First-principles data

Ag2GeS3 (space group Cc), -3% biaxial strain in the (001) plane by optB86b-vdW => theoretical E_gap 0.30 eV [measured: Ag2GeS3 (Cmc21): optical gap = 2.04 eV (extrapolated as for an indirect gap, at an unstated temperature, by diffuse reflectance, on a polycrystalline sample)]
CdHgSSe (space group I-4m2) by PET-OMat-S (machine-learned potential) => volume 28.4 Å^3/atom